DFT results

MACE-MPA-0 (machine-learned potential) gives CuInO2 (space group P3m1) a volume of 14.5 Å³ per atom. In the lab, CuInO2 (R-3m) shows a volume of 13.60 Å³/atom (diffraction). SevenNet-l3i5 (machine-learned potential) gives rhombohedral Co₉MoTa₂ (space group R3m) a shear modulus (Hill average) of 67.74 GPa, a Young's modulus (Hill average) of 185.8 GPa, an elastic constant C11 of 345.1 GPa, an elastic constant C12 of 215.3 GPa, an elastic constant C13 of 172.1 GPa and an elastic constant C33 of 361.6 GPa. r2SCAN+rVV10 predicts that a substitutional Si impurity at the P site (SiP) (4-fold site) in gamma-triphosphorus pentanitride (space group Imm2) (1 in 12) (remark: doubtful: it includes the strain energy of another functional's geometry) has a substitution energy of 0.63 eV. PBE+D3(BJ) predicts that monoclinic ordered Ga₀.₆Al₀.₄As₀.₆P₀.₄ (space group Cm) (remark: doubtful) has a mean electron mass of 0.10 electron masses. HSE06 predicts that the (010) face of monoclinic SnGeSb₂Te₅ (space group Cm) (12.2 Å film) has an ionization potential of 4.82 eV. MACE-MPA-0 (machine-learned potential) predicts that monoclinic cadmium metasilicate (CdSiO₃) (space group C2/m) has a volume of 10.3 Å³ per atom. Experimentally, CdSiO3 (P21/c) has a volume of 12.62 Å³/atom (293 K, diffraction). PET-OMat-S (machine-learned potential) predicts that monoclinic ordered Ga₀.₆Al₀.₂In₀.₂As₀.₂Sb₀.₈ (space group Cm) has a shear modulus (Hill average) of 26.31 GPa, a Young's modulus (Hill average) of 66.06 GPa, a highest zone-centre vibration of the computed cell of 303.1 cm⁻¹, an energy of mixing from Ga3Al2AsSb4 and Ga3In2AsSb4 in the Cm structure of 1.120 meV/atom, a Poisson's ratio (Hill average) of 0.255 and a Vickers hardness (empirical estimate) of 3.973 GPa. r2SCAN predicts that the (11-20) surface of BAlAsSb (space group R3m) (3.9 Å film) (remark: doubtful: it includes the strain energy of another functional's geometry) has a surface energy of 0.68 J/m². WC gives a substitutional Ga impurity at the Si site (GaSi) (next to 3 Mo, 5 Si and 2 W) in orthorhombic MoW₂Si₆ (space group C222) (1 in 24) a calculated gap between filled and empty levels of 0.000 eV. RPBE gives cubic ordered Mg₀.₇₅Zn₀.₂₅O (space group Pm3̄m) a volume of 10.2 Å³ per atom. PBE predicts that a substitutional Br impurity at the Se site (BrSe) (9-fold site) in tetragonal ordered Na₀.₅Li₀.₅CuSe (space group P4mm) (12.5% Br) has a calculated widest gap near the Fermi level of 0.226 eV and a calculated gap between filled and empty levels of 0.000 eV. PBEsol gives a neutral vacant C site (Va_{C}) (next to 2 V and 4 Zr) in tetragonal VZrC₂ (space group P4/mmm) (under +1.5% of biaxial strain in the (001) plane, 32-atom cell) a mean outward shift of the defect site's first shell of neighbours of 0.081 Å and a largest shift of a host atom of 0.182 Å. LDA predicts that the (110) surface of zinc-blende GaSb (space group F-43m) (11.0 Å film) (remark: doubtful: it includes the strain energy of another functional's geometry) has a surface energy of 0.64 J/m². PBEsol predicts that a neutral P-on-Ga antisite (site 5 of 6) in Ga6P2As3Sb (space group P3m1) (36-atom cell, from the pure elements) has a defect formation energy of 2.23 eV. PBE gives the (112̄0) face of trigonal SrGeMoO₆ (space group P312) (5.2 Å film) a mean distance to the nearest neighbour of 1.843 Å, a distance between the film's outermost nuclei of 6.263 Å and a shortest distance between two atoms of 1.684 Å. rev-vdW-DF2 gives monoclinic AlGaInN₃ (space group P2₁) an energy of formation of -0.74 eV per atom.